When LaPtNiSn [No. 160] is calculated with HSE06, the average DOS within approximately ±0.2 eV of the Fermi level is 0.497 states/eV per atom and the mean Fermi velocity ⟨v_F⟩ is 5.617 10⁵ m/s.
When Mg6TiO8 [Fm-3m] (-0.75% uniaxial strain along [001]) is calculated with HSE06, the calculated lowest direct bandgap is 5.587 eV, the energy relative to the unstrained structure is 0.373 meV per atom and the σ_uniaxial (tensile > 0) is -1.615 GPa.
When CrGeF6 [No. 148] is calculated with HSE06, the calculated E_gap is 1.52 eV.
When h-BN [P63/mmc] is calculated with rVV10, the volume per atom is 9.1 A^3/atom. Measurements on it find a volume of 9.04 Å³/atom (diffraction).
When Ca2VNi2 [No. 12] is calculated with LDA, the calculated E_gap is 0.00 eV.
We ran r2SCAN on ordered Al0.5In0.5O [No. 107] and found that its largest normal-mode wavenumber at the simulation cell's Brillouin-zone center is 713.8 cm-1 and its E_mix (ref. InO and AlO, both I4/mmm) is -37.52 meV per atom.
When Li2BaGeO4 [No. 121] is calculated with rigid-ion Morse (force field), the min. optical phonon freq. at Γ (imag. as negative) is 130.4 cm-1.
When Y3GaN [No. 221] (-0.8% uniaxial strain parallel to [001]) is calculated with r2SCAN, the mass per unit volume is 5.506 g/cm³, the average nearest-neighbor distance ⟨d_NN⟩ is 2.556 angstrom, the d_min(Ga–first shell) is 3.338 angstrom, the maximum first-shell Ga–neighbour separation r_max is 3.354 angstrom and the average Poisson strain is 0.136 %.
We ran MACE-MPA-0 (machine-learned potential) on Ir2GaAl [P4/mmm] and found that its volume per atom is 13.9 A^3/atom.
When Hg3ZnS3Se [P3m1] is calculated with MACE-MPA-0 (machine-learned potential) (remark: without LO-TO splitting), the highest phonon wavenumber at q = 0 (without LO–TO splitting) is 287 cm-1.
When scandium monoantimonide [No. 194] (under 0.5 GPa pressure) is calculated with PBEsol, the electron-phonon resistivity at 300 K is 17.5 μΩ cm.
We ran HSEsol on Zr5Co [No. 123] (shear strain of +4.5% between the [100] and [001] directions) and found that its average DOS within approximately ±0.2 eV of the Fermi level is 0.785 states/eV per atom, its energy relative to the unstrained structure is 6.697 meV per atom and its shear stress τ is 2.425 GPa.
When Zr2TiCu [P4/mmm] is calculated with r2SCAN, the B_0 is 113 GPa.
When Au2SnGeTe4 [No. 42] is calculated with r2SCAN (remark: without LO-TO splitting), the highest phonon wavenumber at q = 0 (without LO–TO splitting) is 216 cm-1.
When AlPtS2 [No. 166] is calculated with optB88-vdW (remark: doubtful: it includes the strain energy of another functional's geometry), the enthalpy of formation is -0.76 eV atom⁻¹.
When Hf3TiC2Si2 [P3m1] is calculated with PET-OMat-S (machine-learned potential), the volume per atom is 15.0 A^3/atom.